Simulation summary

| Crystal | Symmetry | System | Method | Remark | Result | measured |
|---|---|---|---|---|---|---|
| Y₃FeIn₅ | P6̄2m | - | MACE-MPA-0 (machine-learned potential) | not the ground state | C44 52.89 GPa; νH 0.282; longitudinal sound velocity vl (polycrystalline) 3.902 km s⁻¹; transverse sound velocity vt of the polycrystalline aggregate 2.150 km s⁻¹; Debye temperature from elastic constants 247.0 K | - |
| Hg₃Zn₃Se₄Te₂ | P3m1 | +2% biaxial strain parallel to (0001) | PBEsol | - | E(ε) − E(0) 5.349 meV/atom; mean in-plane stress (negative in compression) 1.695 GPa | - |
| IrCu₈ | I4/mmm | - | GAM | - | DOS within ~0.2 eV of EF 0.429 states/eV per atom | - |
| B1 cadmium oxide | - | -1.6% biaxial strain parallel to (001) | r²SCAN | - | V/N 13.0 A^3/atom | unstrained CdO (Fm-3m): volume = 12.95 Å³/atom (diffraction) |
| AgNi₈CuSn₂ | P3m1 | - | MACE-MPA-0 (machine-learned potential) | - | lowest ω_opt(Γ) (< 0 if imaginary) 43.62 cm⁻¹ | - |
| Pt₂Pd₃Si₄ | P3m1 | at 5 GPa | PET-OMat-S (machine-learned potential) | - | V/N 15.8 A^3/atom | - |
| Bi3SbSeTe5 | Pm | +0.5% biaxial strain in the (001) plane | HSEsol | - | calculated energy gap 0.49 eV | - |
| Cu₉Zn₂Ge | P4/mmm | - | WC | - | V/N 11.9 A^3/atom | - |
| La₂WO₆ | C2/m | - | PET-OMat-S (machine-learned potential) | without LO-TO splitting | top zone-centre optical mode 843 cm⁻¹ | - |
| Y₆ScGaN₈ | P2/m | - | r²SCAN | - | onset energy of strong light absorption (abs. coeff. 10/μm) 1.745 eV; reflectance R at λ = 589 nm 29.09 %; index of refraction n for 589 nm light 3.154; 589 nm extinction coefficient 0.733; index of refraction n for 193 nm light 2.562; 193 nm extinction coefficient 1.360 | - |
| In₄Cd₃ | R3̄m | at 1.5 GPa | PBEsol | - | V/N 23.3 A^3/atom | - |
| Sc6TeSe | Amm2 | +1% biaxial strain in the (001) plane | HSE06 | doubtful: the average over energy may be far from the value at the Fermi level itself, and can even change the other way | DOS within ~0.2 eV of EF 0.811 states/eV per atom | - |